Simulation summary

Hf-Co-Zn compound Hf4CoZn [P4/mmm]
functional: DFT (LDA)
computed electronic band gap: 0.00 eV

HfTiTe4 [P2/m]
functional: r2SCAN+D3(BJ)
computed electronic band gap: 0.00 eV

ZnCd5S2SeTe3 [Cm]
functional: revPBE0
computed electronic band gap: 1.99 eV

calcium ruthenium silicide (Ca2RuSi2) [C2/m], (0 1 0) surface plane, 8.5 Å film
functional: TASK
computed electronic band gap: 0.00 eV

aluminum bismuth oxide (AlBiO4) [Cmmm], (1 0 0) surface plane, 6.5 Å film
functional: DFT-HSE06
computed electronic band gap: 0.73 eV

HfZrPt2AlBi [I-4]
functional: DFT-PBEsol
computed electronic band gap: 0.92 eV

Rb2TeCl2Br4 [I4/m]
functional: rev-vdW-DF2
computed electronic band gap: 2.03 eV

Ru-Co compound RuCo3 [P-6m2], (11-20) surface plane, 6.4 Å film
functional: DFT-HSE06
computed electronic band gap: 0.00 eV

LaNiGe3 [I4mm], (100) surface, 8.7 Å film
functional: DFT-PBEsol
computed electronic band gap: 0.00 eV

rock-salt LaN [Fm-3m]
functional: DFT-PBEsol
computed electronic band gap: 0.00 eV

francium tin iodide (Fr2SnI4), (100)-oriented film, about 9 Å thick (on the ordered crystal's own axes)
functional: DFT-HSE06
computed electronic band gap: 1.69 eV

Ag-Cu compound AgCu3 [P4/mmm], (1 1 0) surface plane, 3.8 Å film
functional: HSE12
computed electronic band gap: 0.00 eV

V-Mo compound V3Mo [Fm-3m], (1 1 0) surface plane, 4.2 Å film
functional: HISS
computed electronic band gap: 0.00 eV

(1 1 0)-oriented ordered Ta2W0.5Mo0.5 surface [P4/mmm], 4.5 Å film
functional: HSE12s+SOC
computed electronic band gap: 0.00 eV

scandium indium sulfide (ScInS2), (11-20)-oriented film, about 7 Å thick (on the ordered crystal's own axes), with Te for the outermost S
functional: DFT-HSE06
computed electronic band gap: 1.40 eV

europium diselenide [Immm]
functional: PBEsol+SOC
computed electronic band gap: 0.00 eV

Cu2InAlS3Te [P1]
functional: DFT-r2SCAN
computed electronic band gap: 0.97 eV

Mg-Y compound Mg5Y [P4/mmm]
functional: DFT (LDA)
computed electronic band gap: 0.00 eV

strontium aluminum germanide (Sr3Al2Ge4) [C2/m]
functional: BEEF-vdW
computed electronic band gap: 0.00 eV

(1 0 0)-oriented Y2Sc2CSn2 surface [I4/mmm], 11.2 Å film
functional: DFT-PBEsol
computed electronic band gap: 0.00 eV

(0 0 1)-oriented Ti2BN surface [Cmcm], 4.5 Å film
functional: DFT-HSE06
computed electronic band gap: 0.00 eV

zirconium tantalum silicide (ZrTaSi), (001)-oriented film, about 7 Å thick (on the ordered crystal's own axes), with Nb for the outermost Zr
functional: DFT-HSE06
computed electronic band gap: 0.00 eV

cesium silver chloride (CsAgCl2) [Cmcm], (0 0 1) surface plane, 5.5 Å film
functional: DFT-PBEsol
computed electronic band gap: 2.86 eV
experiment: bulk CsAgCl2 (Cmcm): band gap 4.17 eV (powder, UV-vis absorption)

β-quartz GeO2 [P6222]
functional: DFT-PBEsol
computed electronic band gap: 3.21 eV
experiment: GeO2 (rutile, P42/mnm): band gap 4.6 eV (single crystal, spectroscopic ellipsometry)

CaZrV2O8 [I-4m2]
functional: GW (G₀W₀@HSE06)
computed electronic band gap: 4.62 eV

(0 0 1)-oriented NaInSi2O6 surface [C2/c], 7.7 Å film
functional: DFT-r2SCAN
computed electronic band gap: 1.73 eV

Pt-Pd-Ag-Au compound PtPd4Ag2Au2 [Immm]
functional: SCAN+rVV10
computed electronic band gap: 0.00 eV

Ti-Ni-Sn compound Ti2Ni2Sn [P42/mnm], (1 0 0) surface plane, 13.5 Å film
functional: HISS
computed electronic band gap: 0.00 eV

In3GaNAs3 [P1]
functional: DFT-PBEsol
computed electronic band gap: 0.00 eV

manganese selenide (Mn2Se3) [R-3]
functional: DFT-PBEsol
computed electronic band gap: 0.00 eV

Nb-W-Mo compound NbW2Mo4 [Fmmm], (1 1 0) surface plane, 5.1 Å film
functional: DFT-HSE06
computed electronic band gap: 0.00 eV

palladium zinc antimonide (Pd8Zn2Sb) [C2/m], (1 1 0) surface plane, 7.7 Å film
functional: DFT-HSE06
computed electronic band gap: 0.00 eV